Sn3S2Se4 (space group P-3m1), P-3m1 order with 17% unlike pairs
functional: LDA
remark: doubtful: it includes the strain energy of another functional's geometry
relative energy E_rel (reference: P3m1 ordering): -2.036 meV/atom

Al₄Se₃Te₃ (space group #10)
functional: LDA
average volume per atom: 23.5 Å³ per atom

Ga2NAs (space group P3m1)
functional: WC
remark: doubtful: it includes the strain energy of another functional's geometry
formation energy: -0.11 eV/atom

LaMn₉Si₂ (space group #141)
functional: PBE
average volume per atom: 13.1 Å³ per atom

spinel CoNi₂S₄, at 12 GPa
functional: r2SCAN
average volume per atom: 13.4 Å³ per atom

NbWSe₄ (space group #187)
functional: LDA
average DOS within approximately ±0.2 eV of the Fermi level: 0.461 states/eV per atom

MgZnSeTe (space group #25)
functional: PBEsol
calculated band gap: 1.20 eV

L12 Ni₃Fe (space group #221)
functional: PBEsol
magnetic moment: 1.19 μ_B/atom
experiment: saturation moment per atom 1.183 μB (magnetic induction)

hexagonal diamond Si (space group #194)
functional: PBE
average volume per atom: 20.5 Å³ per atom
experiment: Si (Fd-3m): volume 20.02 Å³/atom (300 K, diffraction)

WHfTe₄, 2D slab, at the lattice parameters of WMoTe₄
functional: r2SCAN
electron work function: 4.93 eV

AgAuSn₈ (space group #21), at the lattice parameters of NiAuSn₈
functional: r2SCAN
average DOS within approximately ±0.2 eV of the Fermi level: 0.408 states/eV per atom

rutile-type ZrO₂
functional: r2SCAN
average volume per atom: 12.9 Å³ per atom
experiment: ZrO2 (P21/c): volume 11.70 Å³/atom (diffraction)